L12 NiAu₃ was studied in GGA-PBEsol, where its GH equals 30.84 GPa, its E_Hill equals 87.58 GPa, its C11 equals 205.4 GPa, its C12 equals 171.3 GPa, its C44 equals 45.81 GPa and its ν_VRH equals 0.420.
Within SevenNet-l3i5 (machine-learned potential), RbLaSn2O6 [P4/mmm] is found to have a GH of 83.83 GPa, an E_Hill of 210.7 GPa, a C11 of 260.7 GPa, a C12 of 80.61 GPa, a C13 of 84.47 GPa and a C33 of 281.1 GPa.
Within PET-OMat-S (machine-learned potential), orthorhombic Fe₂Co₃Ni₃ [Fmmm, orthorhombic] is found to have a GH of 89.46 GPa and an E_Hill of 230.8 GPa.
monoclinic Lu₂Pb₂O₇ [C2/m, monoclinic] was studied in GGA-PBEsol, where its GH equals 23.76 GPa, its E_Hill equals 65.88 GPa, its ν_VRH equals 0.387, its longitudinal sound speed in the polycrystalline material equals 4.010 km s⁻¹ and its vt (polycrystal) equals 1.724 km s⁻¹.
Within Stillinger-Weber (force field), monoclinic Cd₃Zn₂S₃Se₂ [Cm, monoclinic] is found to have a GH of 35.45 GPa, an E_Hill of 90.62 GPa, a ν_VRH of 0.278, a longitudinal sound speed in the polycrystalline material of 4.790 km s⁻¹, a vt (polycrystal) of 2.655 km s⁻¹ and a θD^el of 305.9 K.
Within GFN1-xTB (tight binding), monoclinic Ni₄GeSi₃ [Pm, monoclinic] (remark: doubtful: it relaxed to a cell whose proportions differ from the given one's by over 8%) is found to have a GH of 24.55 GPa and an E_Hill of 67.51 GPa.
Within MACE-MPA-0 (machine-learned potential), tetragonal KVO₂ [P4/mmm, tetragonal] is found to have a GH of 70.97 GPa, an E_Hill of 175.9 GPa, a C11 of 171.5 GPa, a C12 of 75.50 GPa, a C13 of 49.51 GPa and a C33 of 352.0 GPa.
Within SevenNet-0 (machine-learned potential), monoclinic PtIrNi₂Si₄ [Pm, monoclinic] is found to have a GH of 39.40 GPa and an E_Hill of 109.0 GPa.
Pd [Fm-3m] was studied in GFN1-xTB (tight binding), where its GH equals 8.47 GPa, its E_Hill equals 24.94 GPa, its C11 equals 151.0 GPa, its C12 equals 148.5 GPa and its C44 equals 22.56 GPa. As measured, Pd (Fm-3m) has a shear modulus of 44.1 GPa (polycrystal, 293 K), a Young's modulus of 123 GPa (fcc), a C11 of 221 GPa (fcc, single crystal), a C12 of 176.04 GPa (single crystal, 300 K) and a C44 of 71.2 GPa (fcc, 0 K).
hexagonal Sc₂GaN₃ [P6̄m2, hexagonal] was studied in GGA-PBEsol, where its GH equals 71.87 GPa, its E_Hill equals 189.2 GPa, its ν_VRH equals 0.317, its longitudinal sound speed in the polycrystalline material equals 7.726 km s⁻¹ and its vt (polycrystal) equals 4.003 km s⁻¹.
cubic CaScFe₄ [F4̄3m, cubic] was studied in MACE-MPA-0 (machine-learned potential), where its GH equals 47.42 GPa, its E_Hill equals 121.2 GPa, its C11 equals 144.7 GPa, its C12 equals 64.55 GPa and its C44 equals 53.08 GPa.
Within GGA-PBEsol, CuAu-ordered Ga₂PAs is found to have a GH of 45.91 GPa, an E_Hill of 115.3 GPa, a C11 of 148.3 GPa, a C12 of 30.52 GPa, a C13 of 57.18 GPa and a C33 of 121.3 GPa.
rhombohedral Al₂PN [R3m, rhombohedral] was studied in PET-OMat-S (machine-learned potential), where its GH equals 60.21 GPa, its E_Hill equals 152.8 GPa, its C11 equals 183.0 GPa, its C12 equals 52.16 GPa, its C13 equals 69.38 GPa and its C33 equals 261.8 GPa.
cubic Sc₄CN₃ [Pm3̄m, cubic] was studied in PET-OMat-S (machine-learned potential), where its GH equals 113.1 GPa, its E_Hill equals 280.5 GPa, its C11 equals 324.6 GPa, its C12 equals 107.5 GPa, its C44 equals 116.2 GPa and its ν_VRH equals 0.240.
Within PW91, fluorite-type strontium chloride is found to have a GH of 13.93 GPa, an E_Hill of 37.06 GPa, a C11 of 68.74 GPa, a C12 of 20.21 GPa and a C44 of 9.44 GPa. In the lab, it shows a shear modulus of 16.1 GPa (fluorite), a C11 of 68 GPa (fluorite, single crystal, 300 K, ultrasonic), a C12 of 16.4 GPa (195 K, ultrasonic pulse echo) and a C44 of 9.72 GPa.
Within PET-OMat-S (machine-learned potential), 2H-indium arsenide is found to have a GH of 24.91 GPa, an E_Hill of 63.61 GPa, a C11 of 82.55 GPa, a C12 of 35.03 GPa, a C13 of 23.41 GPa and a C33 of 98.27 GPa. In experiments on InAs (F-43m), the shear modulus is 29.5 GPa (isotropic average of measured elastic constants) and the Young's modulus is 74 GPa.
rhombohedral In₄NPAs₂ [R3m, rhombohedral] was studied in PET-MAD-S 1.6 (machine-learned potential), where its GH equals 28.45 GPa, its E_Hill equals 75.07 GPa, its C11 equals 108.8 GPa, its C12 equals 49.91 GPa, its C13 equals 42.38 GPa and its C33 equals 138.0 GPa.
orthorhombic TaW₅ [Cmmm, orthorhombic] was studied in EAM (force field), where its GH equals 139.4 GPa and its E_Hill equals 359.9 GPa.
Within GGA-PBEsol, In2GaPSb2 [I-4m2] is found to have a GH of 26.58 GPa, an E_Hill of 68.15 GPa, a C11 of 92.17 GPa, a C12 of 24.25 GPa, a C13 of 39.78 GPa and a C33 of 77.08 GPa.
Within PET-MAD-S 1.6 (machine-learned potential), rock-salt lanthanum phosphide is found to have a GH of 48.48 GPa, an E_Hill of 120.5 GPa, a C11 of 182.8 GPa, a C12 of 25.72 GPa, a C44 of 34.74 GPa and a ν_VRH of 0.243.
GaAlAsSb [P3m1] was studied in PBE+D3 (remark: doubtful), where its GH equals 29.01 GPa, its E_Hill equals 74.40 GPa, its C11 equals 93.85 GPa, its C12 equals 44.54 GPa, its C13 equals 26.81 GPa and its C33 equals 129.8 GPa.
tetragonal PbSnS₂ [P4/mmm, tetragonal] (lattice parameters set to PbSnSe₂ values) was studied in GGA-PBE, where its GH equals 24.74 GPa, its E_Hill equals 59.53 GPa, its C11 equals 64.78 GPa, its C12 equals 23.02 GPa, its C13 equals 12.14 GPa and its C33 equals 76.77 GPa.
rhombohedral MnCoTi₂O₆ [R3, rhombohedral] was studied in PET-OMat-S (machine-learned potential) (remark: not the ground state), where its GH equals 65.40 GPa, its E_Hill equals 172.7 GPa, its C11 equals 288.9 GPa, its C12 equals 144.3 GPa, its C13 equals 94.77 GPa and its C33 equals 224.3 GPa.
Within GFN1-xTB (tight binding), hexagonal ZrMoSe₄ [P6̄m2, hexagonal] (remark: doubtful: it relaxed to a cell whose proportions differ from the given one's by over 8%) is found to have a GH of 15.82 GPa, an E_Hill of 42.51 GPa, a C11 of 111.4 GPa, a C12 of 43.36 GPa and a C13 of 13.52 GPa.
Within GGA-PBEsol, trigonal Y₂AlN₃ [P3̄m1, trigonal] (10 GPa) is found to have a GH of 121.9 GPa, an E_Hill of 310.2 GPa, a C11 of 376.8 GPa, a C12 of 161.3 GPa and a C13 of 135.5 GPa.
Within PET-OMat-S (machine-learned potential), trigonal Ge₅Si₇ [P3m1, trigonal] is found to have a GH of 52.10 GPa, an E_Hill of 125.9 GPa, a C11 of 145.4 GPa, a C12 of 40.52 GPa, a C13 of 26.75 GPa and a C33 of 167.4 GPa.
monoclinic Sc₄InAlN₆ [Cm, monoclinic] was studied in PET-OMAD-S (machine-learned potential), where its GH equals 131.5 GPa, its E_Hill equals 324.6 GPa, its ν_VRH equals 0.235, its longitudinal sound speed in the polycrystalline material equals 8.592 km s⁻¹, its vt (polycrystal) equals 5.059 km s⁻¹ and its θD^el equals 752.2 K.
monoclinic GeSi₃O₈ [P2/m, monoclinic] was studied in PET-MAD-S 1.6+D3(BJ) (machine-learned potential), where its GH equals 200.4 GPa, its E_Hill equals 486.5 GPa, its ν_VRH equals 0.214, its longitudinal sound speed in the polycrystalline material equals 10.64 km s⁻¹, its vt (polycrystal) equals 6.417 km s⁻¹ and its θD^el equals 1052 K.
hexagonal CoCuSn₂ [P6̄m2, hexagonal] was studied in PET-OMat-S (machine-learned potential), where its GH equals 32.12 GPa, its E_Hill equals 86.07 GPa, its C11 equals 114.8 GPa, its C12 equals 75.19 GPa, its C13 equals 72.45 GPa and its C33 equals 138.7 GPa.
tetragonal SnSi₃ [P4̄m2, tetragonal] was studied in GGA-PBEsol, where its GH equals 46.47 GPa, its E_Hill equals 115.7 GPa, its C11 equals 144.6 GPa, its C12 equals 29.62 GPa, its C13 equals 52.54 GPa and its C33 equals 122.5 GPa.
Within PET-OMAD-S (machine-learned potential), tetragonal Pb₄SnSe₅ [I4/mmm, tetragonal] is found to have a GH of 21.72 GPa, an E_Hill of 56.66 GPa, a C11 of 77.25 GPa, a C12 of 57.24 GPa, a C13 of 10.02 GPa and a C33 of 124.9 GPa.
antifluorite lithium sulfide was studied in GGA-PBE, where its GH equals 33.17 GPa, its E_Hill equals 78.35 GPa, its C11 equals 84.35 GPa, its C12 equals 19.20 GPa and its C44 equals 33.58 GPa.